{"formula": "zinc platinum oxide Zn₂PtO₄", "sg": "Cmmm, No. 65", "xc": "DFT (LDA)", "remark": "doubtful: it includes the strain energy of another functional's geometry", "formation energy per atom [eV atom⁻¹]": -1.25}
{"formula": "antiferrodistortive SrTiO₃", "case": "-2% biaxial strain parallel to (001)", "xc": "DFT-PBEsol", "lowest zone-centre optic mode frequency (negative when imaginary) [cm⁻¹]": -138.9, "mean high-frequency relative permittivity": 6.352, "zero-frequency electronic refractive index (directional average)": 2.520, "optical birefringence (extraordinary minus ordinary)": -0.023, "experimental value": "unstrained SrTiO3 (cubic perovskite, Pm-3m): electronic permittivity = 5.1 (single crystal, ellipsometry), refractive index = 2.38 (at 633 nm, 298 K); unstrained SrTiO3 (phase not stated): size of the birefringence = 0.001 (single crystal, 99% 18O-substituted, ferroelectric, approximate low-temperature maximum, zero field, rotating analyzer)"}
{"formula": "rhombohedral BN", "xc": "SCAN", "average electron effective mass [mₑ]": 0.49}
{"formula": "AgPt4Zn3", "sg": "I4/mmm", "xc": "DFT-PBEsol", "formation energy per atom [eV atom⁻¹]": -0.41}
{"formula": "Ni-Ta-Nb-W compound NiTaNb₂W₄", "sg": "C2/m, No. 12", "case": "-2% biaxial strain parallel to (001)", "xc": "DFT-r2SCAN", "DOS near EF (about ±0.2 eV) [states/eV per atom]": 0.749, "E(ε) − E(0) [meV/atom]": 16.42, "mean in-plane normal stress in the tension-positive convention [GPa]": -8.264}
{"formula": "C4Cl3CoO4Si", "sg": "R3", "case": "at 1.5 GPa", "xc": "HSE06+D3", "average electron effective mass [mₑ]": 4.43}
{"formula": "tungsten molybdenum oxide WMoO₆", "sg": "R3m, No. 160", "case": "-1.5% biaxial strain parallel to (0001)", "xc": "HSE06+BSE", "binding energy of the lowest Q = 0 exciton [eV]": 0.550, "RI at 589 nm (incl. excitons)": 2.436}
{"formula": "MgHgBeS3", "sg": "P3m1", "xc": "DFT-PBEsol", "compression modulus [GPa]": 65}
{"formula": "C₃₂H₂₆P₂O₄", "sg": "P1̄, No. 2", "xc": "DFT (LDA)", "remark": "doubtful", "mh* (harmonic average over directions) [mₑ]": 8.791}
{"formula": "Cu₂STe", "sg": "I4̄2d, No. 122", "xc": "MACE-MPA-0 (machine-learned potential)", "compression modulus [GPa]": 59}
{"formula": "UPtSb", "sg": "P63/mmc", "xc": "DFT-r2SCAN", "remark": "doubtful", "compression modulus [GPa]": 124}
{"formula": "cobalt arsenide Co₃As", "sg": "Pm3̄n, No. 223", "xc": "DFT-PBEsol", "theoretical density [g/cm^3]": 9.281, "mean nearest-neighbour (NN) spacing [Å]": 2.307, "unit-cell parameter a [Å]": 4.483, "Co-site bond length averaged over the 14 nearest neighbours [Å]": 2.605}